Computed values

zircon-type O4ScV by G0W0 from r2SCAN, before the exciton => one-shot GW bandgap before subtracting the exciton binding energy 4.68 eV
TbNbRu2 in Fm-3m by DFT-r2SCAN (remark: 4f moments left out) => magnetization M 0.00 μB per atom
InSbTe4 in C2/m by vdW-DF-cx => mass density 5.90 g cm⁻³, D(EF) 0.44 per eV per atom
sinoite (N2OSi2) by DFT-r2SCAN => computed band gap Eg 5.61 eV
Zr5S2 in C2/c by DFT-r2SCAN => width of the hyperbolic energy window 0.00 eV, C* value in CIELAB colour space 2, perceptual lightness L* 80, a* (+ red, − green) 0.00, color coordinate b* 2, plasma energy (minimum over polarisation directions) 1.63 eV
NH4MnF3 in Pnma by r2SCAN+U => ΔEf -1.63 eV per atom
O6Pb2TiZr in I4mm by r2SCANh => optical dielectric constant 5.67, lowest zone-centre optical mode frequency -14 cm^-1, highest Γ-point phonon frequency including LO–TO splitting 824 cm^-1 [expt.: PbZr0.5Ti0.5O3 (perovskite, P4mm): electronic permittivity 5.64 (film, spectroscopic ellipsometry)]
In7Mg2 in C2/m, spin-orbit: if heavy by isotropic Eliashberg theory in r2SCAN => r2SCAN-based isotropic Migdal–Eliashberg critical temperature corrected for spin-orbit interaction where applicable 2.5 K
Ba3MnO9Ta2 in P-3m1 by r2SCAN with independent particles and HSE06's gap, where absorption reaches 1 per μm (remark: by direct transitions alone, 1.20 eV above the indirect gap) => threshold energy hν for an absorption coefficient of 1 per micron 4.65 eV
N2OSr3Zn in P4/mmm by DFT-r2SCAN => ΔEf -1.36 eV per atom
La3Cu2 in I4/mmm by DFT-r2SCAN => ΔEf -0.09 eV per atom
CsGaS3 in P21/c by DFT-r2SCAN (remark: without LO-TO splitting) => highest-frequency Γ mode without LO–TO splitting 491 cm^-1
Y3Ge6N11 in P4bm by DD-r2SCANH with spin-orbit coupling => computed band gap Eg 4.57 eV
1T-HfSe2 in P-3m1 by DFT-HSE06 => computed direct gap Eg^dir 2.24 eV [expt.: smallest direct gap 2.02 eV (1T, reflectivity)]
MgZr2O5 in Cmcm by first-order quasi-harmonic phonons in HSE06 (with r2SCAN's k-mesh correction) => mean atomic volume at 300 K from the HSE06 hybrid functional with lattice vibrations included 13.53 Å³ per atom, absolute ratio of negative- to positive-Grüneisen mode contributions to thermal expansion at 300 K (HSE06) 4 %, linear thermal expansion coefficient along the a axis at 300 K (HSE06) 4.8 ×10⁻⁶ K⁻¹, coefficient of linear thermal expansion αb along b at 300 K calculated with the HSE06 hybrid functional 5.1 ×10⁻⁶ K⁻¹, thermal expansion coefficient along the c axis at 300 K (HSE06) 8.5 ×10⁻⁶ K⁻¹, minimum linear thermal expansion coefficient over all directions at 300 K (HSE06) 4.8 ×10⁻⁶ K⁻¹
As3Ga5S3 in Pmm2 by r2SCAN+rVV10 => ΔEf -0.59 eV per atom